Simulation summary

Task: estimate the WC result for the (010) surface of Cd2Hg3ZnTe6 [Cm] (20.2 Å film).
Answer: E_vac − E_CBM 4.07 eV

Q: What does HSE06@PBE give for a sheet of SnPtS2Se2 [P2/m] (1 layer)?
A: The E_vac − E_CBM is 4.53 eV.

Task: estimate the DFT (PBEsol) result for monoclinic LiYO2(010) (t_film = 15.2 Å).
Answer: E_vac − E_CBM 1.52 eV

Q: What does HSE06 hybrid DFT give for a neutral Ni vacancy in a sheet of NiO2 (under -1.5% of biaxial strain in its plane, 36-atom cell)?
A: The E_vac − E_CBM is 7.64 eV.

Q: What does DFT (PBEsol) give for wurtzite InSb(10-10) (t_film = 8.0 Å)?
A: The E_vac − E_CBM is 3.94 eV.
In experiments on InSb (F-43m), the electron affinity is 4.59 eV.

Task: estimate the PBE0@PBE result for the (10-10) surface of wurtzite ZnO [P63mc] (5.7 Å film).
Answer: E_vac − E_CBM 4.09 eV
Measurements on the (10-10) surface of ZnO (P63mc) find an electron affinity of 4.6 eV ((10-10) face).

Q: What does RPBE+D3 give for KInTe2(101) [I4/mcm] (t_film = 5.7 Å)?
A: The E_vac − E_CBM is 2.53 eV.

Q: What does DFT (PBEsol) give for InGaPSb(11-20) [R3m] (t_film = 8.6 Å)?
A: The E_vac − E_CBM is 3.86 eV.

Task: estimate the PBE0@PBE result for In2GaN3(100) [Cmc21] (t_film = 5.2 Å).
Answer: E_vac − E_CBM 4.32 eV

Task: estimate the optB88-vdW result for Cd2ZnTe3(010) [Imm2] (t_film = 13.5 Å).
Answer: E_vac − E_CBM 3.83 eV

Task: estimate the DFT (PBEsol) result for 3R-CuInO2(11-20) (t_film = 5.0 Å).
Answer: E_vac − E_CBM 4.27 eV

Task: estimate the RPBE+D3 result for hexagonal Li3Sb(0001) [P63/mmc] (t_film = 12.5 Å).
Answer: E_vac − E_CBM 2.20 eV
When Li3Sb (hexagonal, P63/mmc) is measured, the electron affinity is 2.9 eV (n-type photocathode).

Q: What does DFT-LDA give for a sheet of MoSSe [Cm] (5 layers thick) (remark: doubtful)?
A: The E_vac − E_CBM is 4.66 eV.

Task: estimate the RPBE result for ordered AlP0.6As0.4(100) [Imm2] (t_film = 7.9 Å).
Answer: E_vac − E_CBM 4.20 eV

Q: What does DFT-LDA give for AuInAsCl(100) [Pmn21] (t_film = 8.1 Å)?
A: The E_vac − E_CBM is 5.23 eV.

Q: What does DFT (PBEsol) give for the (100) surface of MgCd4SSe4 [Imm2] (8.5 Å film)?
A: The E_vac − E_CBM is 4.27 eV.

Task: estimate the revPBE result for 4H-Ge(0001) (H-terminated 13.4 Å slab).
Answer: E_vac − E_CBM 4.11 eV

Q: What does PBE0@PBE give for SrZnPF(100) [P4/nmm] (t_film = 4.0 Å)?
A: The E_vac − E_CBM is 2.57 eV.

Q: What does DFT-LDA give for the (001) surface of Ba2ZnO3 [C2/c] (12.4 Å film)?
A: The E_vac − E_CBM is 1.31 eV.

Q: What does PBE+D4 give for ordered ZnS0.4Se0.6(100) [I-4m2] (t_film = 4.0 Å)?
A: The E_vac − E_CBM is 3.15 eV.

Task: estimate the rev-vdW-DF2 result for a sheet of NbMo2ReS8 [Pm] (2 layers thick) (remark: doubtful).
Answer: E_vac − E_CBM 4.53 eV

Q: What does PW91 give for ordered Ge0.5Si0.5O2(001) [P21] (t_film = 21.1 Å)?
A: The E_vac − E_CBM is 5.33 eV.

Q: What does DFT (PBEsol) give for InGaZnO4(11-20) [R3m] (t_film = 6.6 Å)?
A: The E_vac − E_CBM is 4.79 eV.

Q: What does DFT (PBE) give for a sheet of Sc2Ge2S5 [P-3m1] (1-layer-thick film)?
A: The E_vac − E_CBM is 4.96 eV.

Task: estimate the HSE06@PBE result for a sheet of WMoS2Se2 [Cm] (1-layer-thick film).
Answer: E_vac − E_CBM 3.36 eV

Task: estimate the DFT (PBE) result for YAlO3(11-20) [R-3c] (t_film = 8.0 Å).
Answer: E_vac − E_CBM 2.48 eV

Q: What does DFT (PBEsol) give for MgZn4S4Se(11-20) [R3m] (t_film = 3.9 Å)?
A: The E_vac − E_CBM is 3.29 eV.

Q: What does DFT (PBEsol) give for the (11-20) surface of Pb2SSe [R-3m] (8.5 Å film)?
A: The E_vac − E_CBM is 3.52 eV.

Q: What does DFT (PBE) give for ordered GaAs0.5Sb0.5(11-20) [R3m] (t_film = 10.4 Å)?
A: The E_vac − E_CBM is 4.04 eV.

Q: What does LAK give for a sheet of SnBiSbTe4 [R-3m] (1-layer-thick film) (remark: doubtful)?
A: The E_vac − E_CBM is 4.00 eV.

Q: What does DFT-LDA give for ordered ZnSe0.5Te0.5(11-20) [P3m1] (t_film = 6.2 Å)?
A: The E_vac − E_CBM is 3.61 eV.

Q: What does rSCAN give for InGaSTe(100) [Pmn21] (t_film = 8.2 Å)?
A: The E_vac − E_CBM is 5.00 eV.